[SevenNet-l3i5 (machine-learned potential)] BaCrS3 (space group P63/mmc), (10-10) surface plane, d_slab = 22.8 Å: E_surf = 0.20 J/m^2
[DFT-PBEsol] dihafnium nitride (space group Pnnm), (010) surface plane, d_slab = 8.2 Å: E_surf = 2.74 J/m^2
[PET-OMAD-S (machine-learned potential)] LaMgSn (space group P63/mmc), neutral point defect C_i, 36-atom cell, chemical potentials of the pure elements (remark: doubtful: it relaxed to a cell whose proportions differ from the given one's by over 8%): energy of formation = 1.61 eV
[r2SCAN+D3(BJ)] AlMg3Pd4 (space group I4/mmm), neutral point defect V_Pd, 32-atom supercell: density of states N(E) averaged over approximately EF ± 0.4 eV = 0.363 states/eV per atom
[DFT-PBEsol] BaSrPtZn (space group R3m): formation energy from the elements = -0.55 eV per atom
[DFT-r2SCAN] AlCTa2 MAX phase (space group P63/mmc), (10-10) surface plane, d_slab = 8.0 Å: average nearest-neighbour interatomic distance = 2.279 angstrom, slab thickness between the outermost nuclei = 6.924 angstrom, smallest interatomic separation = 2.124 angstrom
[HSEsol] AlCl6Rh, point defect Co_Rh in a sheet, 1-in-4 replacement: ionization energy = 8.14 eV
[r2SCAN0] aluminum arsenate (space group Cmmm): calculated widest DOS gap near the Fermi level EF = 5.196 eV, calculated E_LUMO − E_HOMO = 5.196 eV
[DFT-r2SCAN] AgCuIn2Te4 (space group I-42m) (remark: doubtful: the gap is so narrow that the bands may be inverted): effective mass of electrons = 0.03 mₑ
[HISS+SOC] Mo3S9SeW2 (space group Cm), 2D sheet, number of layers: 1: effective mass of electrons = 0.33 mₑ
[mBJ] Zn3Cd5SeTe7 (space group Pmm2): onset energy of strong light absorption (abs. coeff. 10/μm) = 2.999 eV, reflectance (589 nm) = 23.87 %, optical constant n at 589 nm = 2.908
[r2SCAN-L] Cu3Zn (space group I4/mmm): density of states N(E) averaged over approximately EF ± 0.4 eV = 0.282 states/eV per atom
[DFT-PBEsol] Al2CuTi6 (space group P-62m): density of states N(E) averaged over approximately EF ± 0.4 eV = 1.121 states/eV per atom, polycrystalline shear modulus in the Voigt-Reuss-Hill approximation = 62.98 GPa, polycrystalline Young's modulus (Hill) = 162.2 GPa, stiffness matrix element C11 = 216.4 GPa, stiffness matrix element C12 = 100.4 GPa, stiffness matrix element C13 = 79.54 GPa
[DFT (LDA)] F6LiV (space group C2/m): calculated bandgap energy = 3.11 eV
[rVV10] S4Ta (space group C2/c) (remark: doubtful: the average over energy may be far from the value at the Fermi level itself, and can even change the other way): density of states N(E) averaged over approximately EF ± 0.4 eV = 0.117 states/eV per atom
[LDA+SOC] 1T-hafnium diselenide (space group P-3m1), 2D sheet, 4-layer stack: calculated bandgap energy = 0.18 eV [lab value: bulk HfSe2 (P-3m1): band gap 1.1 eV]
[DFT (LDA)] rock-salt titanium nitride, point defect Sc_Ti, x_Sc = 12.5%: density of states N(E) averaged over approximately EF ± 0.4 eV = 0.387 states/eV per atom
[PET-OMat-S (machine-learned potential)] CrMnSiV (space group F-43m): polycrystalline shear modulus in the Voigt-Reuss-Hill approximation = 113.8 GPa, polycrystalline Young's modulus (Hill) = 285.6 GPa, stiffness matrix element C11 = 307.2 GPa, stiffness matrix element C12 = 137.3 GPa, stiffness matrix element C44 = 138.4 GPa, Poisson's ratio (Hill) = 0.255
[DFT-r2SCAN] LaRuSn3 (space group I4mm), (100) surface plane, d_slab = 4.7 Å (remark: doubtful): density of states N(E) averaged over approximately EF ± 0.2 eV = 0.510 states/eV per atom
[PBEsol+SOC] BrCoTe (space group Pmmn), 2D sheet, number of layers: 1: WF = 5.64 eV
[DFT-r2SCAN] Y9Al3N2 (space group P-3m1), neutral Al-on-Y antisite (13-fold site), 28-atom cell: maximum host-atom displacement = 0.406 angstrom
[DFT-HSE06] Al5PSb4 (space group Cm), point defect S_P, 1-in-5 replacement: calculated widest DOS gap near the Fermi level EF = 1.062 eV, calculated E_LUMO − E_HOMO = 0.000 eV
[r2SCAN+SOC] SrCuP (space group P-6m2), (11-20) surface, 6.1 Å film: ionization energy = 3.52 eV
[DFT-PBEsol] Mg3Rh4W (space group I4/mmm), neutral point defect Rh_W, 32-atom supercell: density of states N(E) averaged over approximately EF ± 0.4 eV = 0.475 states/eV per atom
[DFT-HSE06] Pd6SnTe2 (space group P-62m), (10-10) surface, 12.9 Å film: calculated bandgap energy = 0.00 eV
[optB88-vdW] La2NaTe4Tl (space group P2/m), neutral point defect V_Tl, 32-atom cell, chemical potentials of the pure elements (remark: doubtful: it includes the strain energy of another functional's geometry): energy of formation = 1.51 eV
[DFT-HSE06] Cd3MgS3Se (space group Cm), (010) surface plane, d_slab = 8.3 Å: electron affinity (EA) = 3.77 eV
[DFT-r2SCAN] Heusler Cu2InMn, (110) surface plane, d_slab = 6.5 Å: near-EF spin polarization = -13.94 %, largest on-site spin moment = 4.281 μB
[GW (G0W0@r2SCAN)] Al2B2GaN5 (space group Imm2): calculated bandgap energy = 3.93 eV
[r2SCAN+SOC] Ca2Pt3RuSi4 (space group P-4m2): density of states N(E) averaged over approximately EF ± 0.4 eV = 0.358 states/eV per atom
[DFT-PBEsol] BaCaSn2O6 (space group Pmn21), S substituting for O (site 1 of 4), 1 in 24: substitutional energy = 3.89 eV
[DFT-PBEsol] CeKS4Si (space group P21/m), point defect N_S (site 2 of 3), x_N = 6.25%: cell parameter a = 6.331 angstrom, unit-cell edge length b = 6.461 angstrom, c = 8.587 angstrom, average distance from the dopant site to its nearest neighbor = 1.682 angstrom, volume change per atom = -2.459 %